- CdO4Zn3 (space group R3m, #160), on the lattice of MgZn3O4: r2SCAN0 theoretical band gap 2.62 eV [experimental value: CdO4Zn3 (alloy, P63mc): band gap = 2.46 eV (film, near-band-edge luminescence)]
- KNbS3 (space group R3m, #160): PBE average volume per atom 24.1 Å³/atom